We ran r2SCAN+rVV10 on Ta3C3SeCl (#166) and found that its formation energy is -0.5 eV per atom. When TiKO2 (#82) is calculated with r2SCAN+U, the formation energy is -2.5 eV per atom. When Ru3Nd2Si3 (#129) is calculated with DFT (r2SCAN), the formation energy is -0.9 eV per atom. When Rb2Ni4O11N (#156) is calculated with r2SCAN+rVV10, the formation energy is -1.1 eV per atom. We ran r2SCAN+rVV10 on Bi2Se2S (Pnma) and found that its formation energy is -0.4 eV per atom. When Cs9Ni8O17 (P1) is calculated with r2SCAN+U, the formation energy is -1.2 eV per atom. When Fe2Ca2O5 (#25) is calculated with r2SCAN+U, the formation energy is -2.4 eV per atom. Experiment gives Fe2Ca2O5 (Pnma) a formation enthalpy of -2140 kJ/mol (298 K, thermochemical tables). When Sc4CuAg3 (Im-3m) is calculated with DFT (PBE), the formation energy is -0.3 eV per atom. When BiSrSbO6 (#149) is calculated with DFT (r2SCAN), the formation energy is -1.8 eV per atom. When CsCl (#194) is calculated with DFT (PBE), the formation energy is -2.0 eV per atom. In experiments on CsCl (Pm-3m), the formation enthalpy is -443.04 kJ/mol (298 K). We ran r2SCAN+U+rVV10 on VF4 (#64) and found that its formation energy is -3.0 eV per atom. Experiment gives VF4 (P21/c) a formation enthalpy of -335.4 kcal/mol, or -2.909 eV/atom (298 K). We ran DFT (PBE) on Au2LaNaGe2 (#164) and found that its formation energy is -0.5 eV per atom. We ran HSEsol on SrY2Se4 (P2/m) and found that its formation energy is -2.2 eV per atom. We ran DFT (r2SCAN) on WPaCr2O8 (#3) and found that its formation energy is -2.7 eV per atom. We ran DFT (r2SCAN) on Pa2LuBa2CsO9 (#164) and found that its formation energy is -3.5 eV per atom. We ran r2SCAN+U on MnBa3SbF5 (#129) and found that its formation energy is -3.3 eV per atom. We ran HSEsol on LiBaYP2 (I-4m2) and found that its formation energy is -1.2 eV per atom. When MgKP (#198) is calculated with r2SCANh, the formation energy is -0.7 eV per atom. We ran DFT (r2SCAN) on α-GdB3O6 and found that its formation energy is -2.9 eV per atom. We ran DFT (PBE) on BaPbB2O6 (#148) and found that its formation energy is -2.1 eV per atom. When Rb2C14(CO3) (P-6) is calculated with r2SCAN+rVV10, the formation energy is -0.5 eV per atom. When CdCuMg3Sm (#65) is calculated with DFT (r2SCAN), the formation energy is -0.2 eV per atom. When C3NI (#11) is calculated with r2SCAN+D4, the formation energy is 0.8 eV per atom. We ran r2SCAN+U on VMnO4 (#12) and found that its formation energy is -2.2 eV per atom.